| Formula | Symmetry | Method | Remark | Result | experiment |
|---|---|---|---|---|---|
| orthorhombic Ta2Mo2Co11Ni | Amm2 | MACE-MPA-0 (machine-learned potential) | - | Voigt–Reuss–Hill shear modulus 105.8 GPa; Hill Young's modulus EH 275.4 GPa; Poisson's ratio (Hill) 0.301; isotropic aggregate VP 5.815 km s⁻¹; polycrystalline shear wave velocity 3.101 km s⁻¹; Debye temperature from elastic constants 451.9 K | - |
| trigonal Te | P3121 | LDA | - | Voigt–Reuss–Hill shear modulus 24.57 GPa; Hill Young's modulus EH 61.06 GPa; stiffness matrix element C11 59.00 GPa; stiffness matrix element C12 15.41 GPa; stiffness matrix element C13 35.32 GPa; stiffness matrix element C33 86.53 GPa | shear modulus 15.4 GPa, Young's modulus 39.23 GPa (298 K), C11 32.57 GPa (single crystal), C12 8.6 GPa (trigonal, single crystal, constant electric field), C13 25.7 GPa (trigonal, single crystal, 298 K), C33 71.7 GPa (trigonal, single crystal, 298 K) |
| tetragonal CdSnO2 | I4mm | LDA | - | Voigt–Reuss–Hill shear modulus 22.87 GPa; Hill Young's modulus EH 63.27 GPa; stiffness matrix element C11 106.5 GPa; stiffness matrix element C12 102.4 GPa; stiffness matrix element C13 54.17 GPa | - |
| orthorhombic CsRbAu2O4 | Amm2 | MACE-MPA-0+D3(BJ) (machine-learned potential) | doubtful: it relaxed to a cell whose proportions differ from the given one's by over 8% | Voigt–Reuss–Hill shear modulus 15.23 GPa; Hill Young's modulus EH 40.03 GPa; Poisson's ratio (Hill) 0.314; isotropic aggregate VP 3.039 km s⁻¹; polycrystalline shear wave velocity 1.582 km s⁻¹; Debye temperature from elastic constants 185.2 K | - |
| hexagonal TiCrSb | P-62m | PET-OMat-S (machine-learned potential) | - | Voigt–Reuss–Hill shear modulus 30.42 GPa; Hill Young's modulus EH 82.72 GPa; stiffness matrix element C11 162.7 GPa; stiffness matrix element C12 116.5 GPa; stiffness matrix element C13 81.67 GPa; stiffness matrix element C33 88.79 GPa | - |
| tetragonal Ag9InSnSb | P4mm | SevenNet-l3i5 (machine-learned potential) | - | Voigt–Reuss–Hill shear modulus 10.56 GPa; Hill Young's modulus EH 30.29 GPa; stiffness matrix element C11 93.04 GPa; stiffness matrix element C12 68.82 GPa; stiffness matrix element C13 68.37 GPa; stiffness matrix element C33 91.94 GPa | - |
| orthorhombic Mn3Ni3Ge2 | Amm2 | PET-OMat-S (machine-learned potential) | - | Voigt–Reuss–Hill shear modulus 60.28 GPa; Hill Young's modulus EH 148.8 GPa; Poisson's ratio (Hill) 0.235; isotropic aggregate VP 4.512 km s⁻¹; polycrystalline shear wave velocity 2.657 km s⁻¹; Debye temperature from elastic constants 384.9 K | - |
| monoclinic Ga3InAlN5 | Cm | PET-OMAD-S+D3(BJ) (machine-learned potential) | - | Voigt–Reuss–Hill shear modulus 99.41 GPa; Hill Young's modulus EH 253.2 GPa; Poisson's ratio (Hill) 0.274; isotropic aggregate VP 6.836 km s⁻¹; polycrystalline shear wave velocity 3.816 km s⁻¹; Debye temperature from elastic constants 582.5 K | - |